Calculated properties

Q: What does HSE give for RhPd2Pt6 (space group Immm)?
A: The average volume per atom is 15 Å³ per atom.

Task: estimate the GGA-PBEsol result for NiSn3 (space group P63/m).
Answer: average volume per atom 21 Å³ per atom

Task: estimate the r²SCAN result for CaAu3Sn3 (space group P21/m).
Answer: average volume per atom 24 Å³ per atom

Q: What does GGA-PBEsol give for ZnP$_2$ (space group Pna2$_1$)?
A: The average volume per atom is 19 Å³ per atom.
In the lab, ZnP2 (P43212) shows a volume of 19.82 Å³/atom (diffraction).

Task: estimate the r²SCAN result for NiCo$_2$Ge$_2$ (space group P$\bar{6}$m2) (remark: not the ground state).
Answer: average volume per atom 13 Å³ per atom

Task: estimate the r²SCAN+rVV10 result for WMo$_2$Cr (space group P4mm).
Answer: average volume per atom 15 Å³ per atom

Q: What does SevenNet-0 (machine-learned potential) give for U2OsAl3 (space group P63/mmc)?
A: The average volume per atom is 18 Å³ per atom.

Task: estimate the GGA-PBEsol result for Y$_2$Cr$_2$CoAl (space group C2/m).
Answer: average volume per atom 16 Å³ per atom

Task: estimate the GGA-PBEsol result for Ta$_3$PdPt$_2$ (space group P4/mmm).
Answer: average volume per atom 16 Å³ per atom

Task: estimate the GGA-PBEsol result for In2Al3P3S3 (space group Pmm2).
Answer: average volume per atom 23 Å³ per atom

Q: What does HSE give for ZrTiAg (space group P4/nmm)?
A: The average volume per atom is 19 Å³ per atom.

Task: estimate the r²SCAN+rVV10 result for BaNiSi (space group Cmce).
Answer: average volume per atom 24 Å³ per atom

Task: estimate the r²SCAN result for VCuAl (space group P4/nmm).
Answer: average volume per atom 13 Å³ per atom

Task: estimate the PET-OMat-S (machine-learned potential) result for Sc2FeIn (space group P4/mmm).
Answer: average volume per atom 19 Å³ per atom

Q: What does GGA-PBEsol give for TiTe (space group P$\bar{6}$m2)?
A: The average volume per atom is 20 Å³ per atom.
In experiments on TiTe (P63/mmc), the volume is 20.34 Å³/atom (diffraction).

Task: estimate the GGA-PBEsol result for Al$_3$In$_9$P$_2$Sb$_{10}$ (space group Cm).
Answer: average volume per atom 32 Å³ per atom